DFT results

Calculations on Li<sub>2</sub>GeN<sub>2</sub> (I-42d) with r²SCAN yield a formation energy of -0.56 eV/atom.

With r²SCAN, we obtain for LuBr2F (Immm) a volume per atom of 28.5 Å³/atom.

In the lab, BiCl3 (Pna21) shows a volume of 27.58 Å³/atom (diffraction). With optB86b-vdW, we obtain for BiCl<sub>3</sub> (bismuth(III) chloride) (P6<sub>3</sub>/m) a volume per atom of 25.1 Å³/atom.

Calculations on calcium magnesium fluoride (CaMgF<sub>4</sub>) (Cmc2<sub>1</sub>) with r²SCAN yield a calculated density of 3.15 g/cc and a cohesive energy E<sub>c</sub> of 5.20 eV/atom.

Calculations on sodium lanthanum selenide (NaLaSe<sub>2</sub>) (R-3m) with r2SCAN, of the electrons alone, at long wavelengths yield an optical anisotropy Δn of 0.258 and a refr. index of 2.318.

With r2SCAN+rVV10, we obtain for AgV2O6 (P-1) a formation energy of -2.02 eV/atom.

Calculations on LaPaN2Se (Amm2) with r²SCAN yield a magnetization M of 0.00 μB/atom.

In the lab, CdGa2Se4 (I-4) shows an electronic permittivity of 6.2 (along c). Calculations on defect chalcopyrite cadmium selenogallate with r²SCAN yield an optical dielectric constant calculated with r2SCAN of 6.64.

With r²SCAN, we obtain for sodium lithium molybdenum oxide (NaLiMoO<sub>4</sub>) (I2<sub>1</sub>2<sub>1</sub>2<sub>1</sub>) (NSP calculation) a formation energy of -2.26 eV/atom.

With r2SCAN+rVV10, we obtain for Nb2Pd5Te5 (C2) a formation energy of -0.36 eV/atom.

Calculations on CuCoMn2O6 (P1) with r2SCAN+U yield a formation energy of -1.54 eV/atom.

Calculations on YbCuBi (P63mc) with r²SCAN yield a volume per atom of 23.1 Å³/atom.

Calculations on calcite-type aluminium orthoborate with HSE06 yield a calculated direct gap E<sub>g</sub>^dir of 8.07 eV.

With r²SCAN, we obtain for erbium palladium germanide (Er<sub>2</sub>PdGe<sub>6</sub>) (Amm2) a formation energy of -0.51 eV/atom.

Calculations on Heusler LuCu<sub>2</sub>In with r²SCAN yield a calculated density of 10.12 g/cc, an E<sub>hull</sub> (compound itself excluded from the hull) of 39 meV atom⁻¹, a cohesive energy E<sub>c</sub> of 3.98 eV/atom and a Fermi-level density of states of 0.33 per eV per atom.

With r2SCAN+rVV10, we obtain for hafnium beryllium boride (HfBeB) (Pmmm) a volume per atom of 11.2 Å³/atom.

Calculations on scandium hafnium selenide (Sc<sub>2</sub>HfSe<sub>4</sub>) (Cmmm) with PBEsol yield a calculated density of 6.44 g/cc and a Fermi-level density of states of 0.43 per eV per atom.

With evGW0 from r2SCAN, we obtain for TaO(AsO<sub>4</sub>) (P2<sub>1</sub>/c) an evGW0 direct band gap of 6.38 eV.

Calculations on GeSe (germanium(II) selenide) (Pnma) with r2SCAN+D4, averaged at 300 K yield an average effective mass of holes of 0.87 m_e.

Calculations on BaCeNaO6Sb (F-43m, No. 216) with r2SCAN+rVV10 yield a magnetization M of 0.00 μB/atom.

In experiments on ScF3 (Pm-3m), the volume is 16.15 Å³/atom (300 K, diffraction). With r2SCAN+D4, we obtain for ReO3-type scandium(III) fluoride a volume per atom of 16.3 Å³/atom.

Calculations on nickel silicide (NiSi<sub>4</sub>) (P-3m1) (compare: mixture) with RPBE yield a RPBE equilibrium volume of 17.79 Å³/atom and an energy of formation E<sub>f</sub> at the RPBE level of -0.083 eV/atom.

With HSE06, on the structure from r2SCAN, we obtain for cubic caesium hexafluoroaluminate (Fm-3m) a high-frequency dielectric constant (HSE06) of 2.17.

Calculations on sodium mercury selenide (Na<sub>2</sub>HgSe<sub>2</sub>) (Ibam) with r2SCAN+rVV10 yield a volume per atom of 25.7 Å³/atom.